DFT results

Formula & Symmetry & Case & Functional & Remark & Result & experimental value \\
\hline
Ni3Si & Pm-3m & -1% biaxial strain in the (001) plane & PET-OMat-S (machine-learned potential) & without LO-TO splitting & maximum zone-center phonon frequency (no LO-TO splitting) 327 cm^-1 & - \\
Ga1 In1 O3 & #8 & - & HSE06@PBE & - & theoretical minimum vertical band gap 2.864 eV & Ga1 In1 O3 (β-Ga2O3 type, C2/m): band gap 3.3 eV (approximate) \\
Cd4 S3 Te1 & #166 & - & r2SCAN+rVV10 & doubtful: it includes the strain energy of another functional's geometry & enthalpy of formation -0.64 eV atom⁻¹ & - \\
S1 Se1 Te2 Zr2 & #156 & -1% uniaxial strain along [1-100] & PBE+D3(BJ) & - & mean strain normal to the load axis 0.342 % & - \\
Cd2 Se1 Sn2 Te3 & #6 & on the lattice of Sn2Ge2SeTe3 & rev-vdW-DF2 & - & average DOS within approximately ±0.2 eV of the Fermi level 0.226 states/eV per atom & - \\
cubic BaBiO$_3$ & #225 & - & MACE-MPA-0 (machine-learned potential) & - & average volume per atom 17.3 A^3/atom & volume 16.90 Å³/atom (diffraction) \\
L12 PdCu$_3$ & #221 & - & PET-MAD-S 1.6 (machine-learned potential) & - & B$_0$ 137 GPa & - \\
hcp Al & P63/mmc & +0.5% biaxial strain in the (0001) plane & EAM (force field) & - & lowest optical phonon frequency at Γ (imaginary shown as negative) 119.0 cm^-1 & - \\
Sc2Ni2SnTe & R3m & at 9 GPa & PET-OMat-S (machine-learned potential) & - & average volume per atom 17.7 A^3/atom & - \\
Cd2 Mg2 S1 Se1 Te2 & #25 & -1% biaxial strain in the (001) plane & r²SCAN & - & strain energy 0.904 meV atom⁻¹; average in-plane stress (σ$_{xx}$ + σ$_{yy}$)/2 (tensile > 0) -0.448 GPa & - \\
Ni1 Pd1 & #166 & on the lattice of CoNi & GGA-PBEsol & - & nearest-neighbor distance averaged over all atoms 2.440 Å; mean distance between the palladium site and the 12 closest atoms 2.447 Å & - \\
In2 Lu3 P5 & #12 & - & DFT-LDA & - & density ρ 7.478 g/cm^3; nearest-neighbor distance averaged over all atoms 2.705 Å; lattice parameter a 12.70 Å; unit-cell parameter b 3.870 Å; lattice parameter c 9.442 Å; conventional unit cell angle β 119.5 deg & - \\
Mg1 O1 & #216 & on the lattice of ZnO & GGA-PBEsol & - & static ε$_r$ 5.8 & unstrained Mg1 O1 (cubic, Fm-3m): static permittivity 10 \\
CdHg2SeTe2 & P3m1 & - & PET-OMAD-S+D3(BJ) (machine-learned potential) & - & average volume per atom 31.3 A^3/atom & - \\
As1 Sb1 Se1 Te2 & #160 & - & PET-MAD-S 1.6+D3(BJ) (machine-learned potential) & - & lowest optical phonon frequency at Γ (imaginary shown as negative) 44.18 cm^-1 & - \\
Ca1 Ga3 Ge3 H3 Sr2 & #146 & - & GGA-PBEsol & doubtful & nearest-neighbor distance averaged over all atoms 2.099 Å & - \\
S3 Te1 Ti1 W1 & #156 & - & GGA-PBEsol & doubtful: it includes the strain energy of another functional's geometry & enthalpy of formation -0.83 eV atom⁻¹ & - \\
LiCrC2O6 & R32 & - & GGA-PBE & - & theoretical bandgap energy 1.87 eV & - \\
BaPbZr2O6 & Amm2 & - & GGA-PBE & - & average electron effective mass 0.62 mₑ & - \\
H2 Sc1 V1 & #47 & on the lattice of ScNbH2 & GGA-PBE & - & nearest-neighbor distance averaged over all atoms 1.920 Å; mean distance between the vanadium site and the 4 closest atoms 1.866 Å & - \\
Al1 Ga2 N1 P2 & #156 & - & MACE-MPA-0 (machine-learned potential) & - & enthalpy of formation -0.46 eV atom⁻¹ & - \\
zinc-blende CuCl & #216 & - & MS2 & without LO-TO splitting & maximum zone-center phonon frequency (no LO-TO splitting) 154 cm^-1 & highest zone-centre phonon 173 cm⁻¹ (single crystal, 80 K, Raman) \\
Ge2 Pd2 Ru3 Si3 & #65 & at 1.5 GPa & r2SCAN+D3(BJ) & - & average DOS within approximately ±0.2 eV of the Fermi level 0.273 states/eV per atom & - \\
Hg3 Mg3 Se2 Te4 & #156 & - & PET-MAD-S 1.6 (machine-learned potential) & - & B$_0$ 41 GPa & - \\
C2 Nb1 Ta1 & #123 & - & r²SCAN & - & average volume per atom 11.2 A^3/atom & - \\
wurtzite GaSb & - & started as Cmc21 & RPBE & - & enthalpy of formation -0.19 eV atom⁻¹ & GaSb (F-43m): formation enthalpy -9.9 kcal/mol, or -0.215 eV/atom (298 K) \\
Hf1 N4 V2 W1 & #156 & at 4.5 GPa & GGA-PBE & - & average DOS within approximately ±0.2 eV of the Fermi level 0.437 states/eV per atom & - \\
Al1 N6 Sc5 & #187 & - & GGA-PBE & - & average electron effective mass 0.46 mₑ & - \\
F1 Hg2 I1 & #107 & - & r²SCAN & - & average volume per atom 30.6 A^3/atom & - \\
Ge1 Mn1 Te4 Tl2 & #121 & -1.2% biaxial strain in the (001) plane & GGA-PBEsol & - & magnetization M 0.00 μ_B/atom & - \\
Ba1 Cl1 F1 & #129 & - & GGA-PBE & - & average volume per atom 24.1 A^3/atom & volume 23.56 Å³/atom (diffraction) \\
Ge2 N8 Si3 Sn1 & #6 & -1.2% biaxial strain in the (010) plane & GGA-PBE & - & strain energy 3.959 meV atom⁻¹; average in-plane stress (σ$_{xx}$ + σ$_{yy}$)/2 (tensile > 0) -4.323 GPa & - \\